Computed values

We ran MS2 on TbN (space group Fm-3m) (remark: 4f levels left out) and found that its theoretical electronic band gap is 0.00 eV.
We ran DFT-PBE on Ba2BiFeS5 (space group Pnma) and found that its Fe spin magnetic moment ms is 3.26 Bohr magnetons. As measured, it has an ordered moment of 3.78 μB (orthorhombic Pnma, for Fe, neutron powder diffraction).
When Rb2ZrF6 (space group P-3m1) is calculated with r2SCANh, the formation energy per atom is -3.71 eV per atom.
We ran r2SCAN+rVV10 on fcc Ir (space group Fm-3m) and found that its compression modulus is 392 GPa. When it is measured, the bulk modulus is 355 GPa.
When alpha-Mg3Bi2 (space group P-3m1) is calculated with vdW-DF2, the unit-cell parameter a is 4.799 Å and the unit cell dimension c is 7.743 Å. Experiment gives Mg3Bi2 (P-3m1) a = 4.675, c = 7.416 Å (α (low-temperature), La2O3 type).
When BaV2O6·H2O (space group P212121) is calculated with r2SCAN, Reuss's bound, as under hydrostatic pressure, the compression modulus is 30 GPa.
When Zn2Mo3O8 (space group P63mc) is calculated with HSEsol, the formation energy per atom is -1.92 eV per atom.
We ran CAM-B3LYP on alpha-MoO3 (space group Pnma) (geometry: r2SCAN-rVV10) and found that its theoretical lowest direct bandgap is 7.33 eV. Experimentally, MoO3 (orthorhombic alpha-MoO3, Pnma) has a smallest direct gap of 3.2 eV (nanostructure, diffuse reflectance spectroscopy).